| compound | symmetry | system | theory | remark | result | lab value |
|---|---|---|---|---|---|---|
| HfTa₃B₈ | P6/mmm | - | DFT-PBEsol | - | formation enthalpy -0.81 eV per atom | - |
| MgGeN₂ | P3m1 | - | DFT (LDA) | - | elastic stiffness constant C33 286.7 GPa; elastic stiffness constant C44 53.88 GPa; Poisson's ratio (Voigt–Reuss–Hill average) 0.282; longitudinal wave velocity of the polycrystalline aggregate 7.316 km/s; aggregate shear-wave velocity VS 4.029 km/s; elastic Debye temperature θD 585.7 K | - |
| cubic Rb₂S | - | [001] axis strained uniaxially by +0.75% | DFT-PBEsol | doubtful | hole effective mass (harmonic mean over directions) 2.467 m₀ | - |
| cubic CaF₂ | - | - | LDA (VWN) | - | hole effective mass (harmonic mean over directions) 1.890 m₀ | - |
| δ′-LiAl₃ | - | - | DFT-PBEsol | - | cell volume per atom 16.0 Å³ per atom | - |
| TiAgAl | I4mm | - | MACE-MPA-0 (machine-learned potential) | without LO-TO splitting | top zone-centre optical mode 297 cm^-1 | - |
| SrCd₂P₂ | P-3m1 | - | DFT-PBEsol | - | lowest zone-centre optic mode frequency (negative when imaginary) 71.66 cm^-1; average lattice thermal conductivity at 300 K 4.146 W/(m K); κL perpendicular to c at 300 K 4.594 W/(m K); c-axis phonon thermal conductivity κph at T = 300 K 3.250 W/(m K); κl,avg (300 K, no isotope scattering) 4.259 W/(m K) | - |
| theta-Al₂Cu | - | at p = 6 GPa | DFT-PBEsol | without LO-TO splitting | top zone-centre optical mode 357 cm^-1 | - |
| ordered Si₀.₅Ge₀.₅ | P-6m2 | (0001) biaxial strain, ε = +3.6% | MACE-MPA-0 (machine-learned potential) | - | strain energy 28.76 meV atom⁻¹; average in-plane stress (tensile positive) 5.403 GPa | - |
| BN | Fmm2 | (010) biaxial strain, ε = +1% | rev-vdW-DF2 | - | bulk modulus 125 GPa | unstrained BN (4-coordinate): bulk modulus = 369 GPa |
| B2 ZrOs | - | - | DFT-PBEsol | - | formation enthalpy -0.55 eV per atom | - |
| cubic GaN | - | - | DFT-PBE | - | cell volume per atom 11.8 Å³ per atom | GaN (P63mc): volume = 11.52 Å³/atom (diffraction) |